Simulation summary

We ran r2SCAN+DMFT at 600 K with a fixed double counting, paramagnetic on Y$_2$CoAl$_4$Ge$_2$ (space group I4/mmm) and found that its DMFT spectral gap in the paramagnetic state is 0.0 eV, its mass enhancement m*/m from DFT+DMFT is 1.04, its DMFT Sommerfeld coefficient per mole of formula units is 4.4 mJ/(mol K²), its largest DMFT instantaneous on-site magnetic moment (z component) is 1.26 Bohr magnetons and its maximum persistent local moment μ$_{loc}$ (one Cartesian component, paramagnetic DMFT) is 0.03 Bohr magnetons. We ran PBEsol+DMFT at 600 K with a fixed double counting, paramagnetic on Ti$_3$Re$_2$Ga (space group P4/mmm) and found that its DMFT spectral gap in the paramagnetic state is 0.0 eV, its mass enhancement m*/m from DFT+DMFT is 1.09, its DMFT Sommerfeld coefficient per mole of formula units is 11.0 mJ/(mol K²), its DMFT instantaneous local magnetic moment is 1.594 Bohr magnetons and its DMFT local moment m$_{loc}$ on long timescales is 0.09 Bohr magnetons. When Ti$_6$CN (space group P-31c) is calculated with r2SCAN+DMFT at 600 K with a fixed double counting, paramagnetic, the DMFT spectral gap in the paramagnetic state is 0.0 eV, the mass enhancement m*/m from DFT+DMFT is 1.17, the DMFT Sommerfeld coefficient per mole of formula units is 17.3 mJ/(mol K²), the largest DMFT instantaneous on-site magnetic moment (z component) is 1.58 Bohr magnetons and the maximum persistent local moment μ$_{loc}$ (one Cartesian component, paramagnetic DMFT) is 0.10 Bohr magnetons. When LiVTe2 (space group C2/m) (double counting: fixed, bands: r2scan, kelvin: 600) is calculated with r2SCAN+DMFT at 600 K with a fixed double counting, paramagnetic, the DMFT spectral gap in the paramagnetic state is 0.0 eV, the DMFT local moment m$_{loc}$ on long timescales is 2.26 Bohr magnetons and the DMFT instantaneous local magnetic moment is 2.616 Bohr magnetons. When Ta$_2$V$_2$C$_3$ (space group C2/m) is calculated with r2SCAN+DMFT at 600 K with a fixed double counting, paramagnetic, the DMFT spectral gap in the paramagnetic state is 0.0 eV, the mass enhancement m*/m from DFT+DMFT is 1.16, the DMFT Sommerfeld coefficient per mole of formula units is 9.3 mJ/(mol K²), the DMFT instantaneous local magnetic moment is 1.744 Bohr magnetons and the DMFT local moment m$_{loc}$ on long timescales is 0.13 Bohr magnetons. We ran PBEsol+DMFT at 600 K with a fixed double counting, paramagnetic on Ru$_3$Al$_2$Si$_4$ (space group Cmcm) and found that its DMFT spectral gap in the paramagnetic state is 0.0 eV, its mass enhancement m*/m from DFT+DMFT is 1.07, its DMFT Sommerfeld coefficient per mole of formula units is 5.3 mJ/(mol K²), its DMFT instantaneous local magnetic moment is 1.413 Bohr magnetons and its DMFT local moment m$_{loc}$ on long timescales is 0.00 Bohr magnetons. In the lab, Co2MnGa (Fm-3m) shows a band gap of 0 eV (L2_1 full Heusler, metallic, no gap). We ran r2SCAN+DMFT at 600 K with a fixed double counting, paramagnetic on Heusler Co$_2$MnGa (space group Fm-3m) and found that its DMFT spectral gap in the paramagnetic state is 0.0 eV and its largest DMFT instantaneous on-site magnetic moment (z component) is 3.48 Bohr magnetons. We ran r2SCAN+DMFT at 600 K with a fixed double counting, paramagnetic on Rh$_3$B (space group Pnma) and found that its DMFT spectral gap in the paramagnetic state is 0.0 eV, its mass enhancement m*/m from DFT+DMFT is 1.25, its DMFT Sommerfeld coefficient per mole of formula units is 13.4 mJ/(mol K²), its largest DMFT instantaneous on-site magnetic moment (z component) is 1.28 Bohr magnetons and its maximum persistent local moment μ$_{loc}$ (one Cartesian component, paramagnetic DMFT) is 0.15 Bohr magnetons. We ran PBEsol+DMFT at 600 K with a fixed double counting, paramagnetic on Ag$_3$MoSe$_4$ (space group P-43m) (double counting: fixed, kelvin: 600) and found that its DMFT spectral gap in the paramagnetic state is 0.0 eV, its mass enhancement m*/m from DFT+DMFT is 1.78, its DMFT Sommerfeld coefficient per mole of formula units is 59.4 mJ/(mol K²), its maximum persistent local moment μ$_{loc}$ (one Cartesian component, paramagnetic DMFT) is 1.00 Bohr magnetons and its largest DMFT instantaneous on-site magnetic moment (z component) is 1.95 Bohr magnetons. When Nd$_2$Fe$_{15}$Al$_2$ (space group R-3m) (double counting: fixed, bands: r2scan, kelvin: 300) is calculated with r2SCAN+DMFT at 300 K with a fixed double counting, paramagnetic (remark: 4f levels left out; 4f moments left out), the DMFT spectral gap in the paramagnetic state is 0.0 eV, the maximum persistent local moment μ$_{loc}$ (one Cartesian component, paramagnetic DMFT) is 1.29 Bohr magnetons and the largest DMFT instantaneous on-site magnetic moment (z component) is 2.21 Bohr magnetons. When Mn$_3$Fe$_{13}$ (space group Amm2) is calculated with PBEsol+DMFT at 600 K with a fixed double counting, paramagnetic, the DMFT spectral gap in the paramagnetic state is 0.0 eV, the largest DMFT instantaneous on-site magnetic moment (z component) is 3.25 Bohr magnetons and the maximum persistent local moment μ$_{loc}$ (one Cartesian component, paramagnetic DMFT) is 2.88 Bohr magnetons. We ran PBEsol+DMFT at 600 K with a fixed double counting, paramagnetic on Hf2NiAs (space group P21/m) and found that its DMFT spectral gap in the paramagnetic state is 0.0 eV, its mass enhancement m*/m from DFT+DMFT is 1.07, its DMFT Sommerfeld coefficient per mole of formula units is 6.5 mJ/(mol K²), its largest DMFT instantaneous on-site magnetic moment (z component) is 1.05 Bohr magnetons and its maximum persistent local moment μ$_{loc}$ (one Cartesian component, paramagnetic DMFT) is 0.05 Bohr magnetons. We ran r2SCAN+DMFT at 600 K with a fixed double counting, paramagnetic on Fe3Ni3Pt2 (space group Pmmm) and found that its DMFT spectral gap in the paramagnetic state is 0.0 eV, its largest DMFT instantaneous on-site magnetic moment (z component) is 2.75 Bohr magnetons and its DMFT local moment m$_{loc}$ on long timescales is 2.49 Bohr magnetons. We ran PBEsol+DMFT at 600 K with a fixed double counting, paramagnetic on Nb$_3$Ni$_3$C (space group Fd-3m) and found that its DMFT spectral gap in the paramagnetic state is 0.0 eV, its mass enhancement m*/m from DFT+DMFT is 1.26, its DMFT Sommerfeld coefficient per mole of formula units is 27.3 mJ/(mol K²), its largest DMFT instantaneous on-site magnetic moment (z component) is 1.71 Bohr magnetons and its maximum persistent local moment μ$_{loc}$ (one Cartesian component, paramagnetic DMFT) is 0.13 Bohr magnetons. We ran PBEsol+DMFT at 600 K with a fixed double counting, paramagnetic on Ti$_4$MoC$_5$ (space group P6$_3$/mmc) (double counting: fixed, bands: pbesol, kelvin: 600) and found that its DMFT spectral gap in the paramagnetic state is 0.0 eV, its mass enhancement m*/m from DFT+DMFT is 1.07, its DMFT Sommerfeld coefficient per mole of formula units is 3.0 mJ/(mol K²), its DMFT local moment m$_{loc}$ on long timescales is 0.06 Bohr magnetons and its DMFT instantaneous local magnetic moment is 1.713 Bohr magnetons. When V$_2$Cr$_2$C$_3$ (space group Cmcm) (double counting: fixed, bands: r2scan, kelvin: 600) is calculated with r2SCAN+DMFT at 600 K with a fixed double counting, paramagnetic, the DMFT spectral gap in the paramagnetic state is 0.0 eV, the mass enhancement m*/m from DFT+DMFT is 1.27, the DMFT Sommerfeld coefficient per mole of formula units is 13.1 mJ/(mol K²), the maximum persistent local moment μ$_{loc}$ (one Cartesian component, paramagnetic DMFT) is 0.25 Bohr magnetons and the largest DMFT instantaneous on-site magnetic moment (z component) is 1.92 Bohr magnetons. We ran r2SCAN+DMFT at 600 K with a fixed double counting, paramagnetic on B2 FeRh (space group Pm-3m) and found that its DMFT spectral gap in the paramagnetic state is 0.0 eV, its largest DMFT instantaneous on-site magnetic moment (z component) is 2.96 Bohr magnetons and its maximum persistent local moment μ$_{loc}$ (one Cartesian component, paramagnetic DMFT) is 2.79 Bohr magnetons. Experiment gives Mn5SiB2 (I4/mcm) a band gap of 0 eV (metallic, no gap). We ran r2SCAN+DMFT at 600 K with a fixed double counting, paramagnetic on Mn5SiB2 (space group I4/mcm) and found that its DMFT spectral gap in the paramagnetic state is 0.0 eV, its largest DMFT instantaneous on-site magnetic moment (z component) is 2.23 Bohr magnetons and its maximum persistent local moment μ$_{loc}$ (one Cartesian component, paramagnetic DMFT) is 1.28 Bohr magnetons. When Ti4Ge3Si (space group P21/m) is calculated with r2SCAN+DMFT at 600 K with a fixed double counting, paramagnetic, the DMFT spectral gap in the paramagnetic state is 0.0 eV, the mass enhancement m*/m from DFT+DMFT is 1.16, the DMFT Sommerfeld coefficient per mole of formula units is 4.7 mJ/(mol K²), the largest DMFT instantaneous on-site magnetic moment (z component) is 1.61 Bohr magnetons and the maximum persistent local moment μ$_{loc}$ (one Cartesian component, paramagnetic DMFT) is 0.08 Bohr magnetons. We ran r2SCAN+DMFT at 600 K with a fixed double counting, paramagnetic on L12 Fe$_3$Pt (space group Pm-3m) and found that its DMFT spectral gap in the paramagnetic state is 0.0 eV and its DMFT local moment m$_{loc}$ on long timescales is 1.90 Bohr magnetons. When DyNiGe (space group Pnma) is calculated with r2SCAN+DMFT at 600 K with a fixed double counting, paramagnetic (remark: 4f levels left out; 4f moments left out), the DMFT spectral gap in the paramagnetic state is 0.0 eV, the mass enhancement m*/m from DFT+DMFT is 1.20, the DMFT Sommerfeld coefficient per mole of formula units is 5.1 mJ/(mol K²), the largest DMFT instantaneous on-site magnetic moment (z component) is 1.00 Bohr magnetons and the maximum persistent local moment μ$_{loc}$ (one Cartesian component, paramagnetic DMFT) is 0.10 Bohr magnetons. We ran PBEsol+DMFT at 600 K with a fixed double counting, paramagnetic on Mn$_3$InC (space group Pm-3m) and found that its DMFT spectral gap in the paramagnetic state is 0.0 eV, its largest DMFT instantaneous on-site magnetic moment (z component) is 3.22 Bohr magnetons and its maximum persistent local moment μ$_{loc}$ (one Cartesian component, paramagnetic DMFT) is 2.89 Bohr magnetons. We ran r2SCAN+DMFT at 600 K with a fixed double counting, paramagnetic on Y$_2$Fe$_5$Ni$_3$B$_2$ (space group P6mm) and found that its DMFT spectral gap in the paramagnetic state is 0.0 eV, its largest DMFT instantaneous on-site magnetic moment (z component) is 2.40 Bohr magnetons and its maximum persistent local moment μ$_{loc}$ (one Cartesian component, paramagnetic DMFT) is 1.90 Bohr magnetons. We ran r2SCAN+DMFT at 600 K with a fixed double counting, paramagnetic on Zr$_5$NiSb$_3$ (space group P6$_3$/mcm) (double counting: fixed, bands: r2scan, kelvin: 600) and found that its DMFT spectral gap in the paramagnetic state is 0.0 eV and its mass enhancement m*/m from DFT+DMFT is 1.03.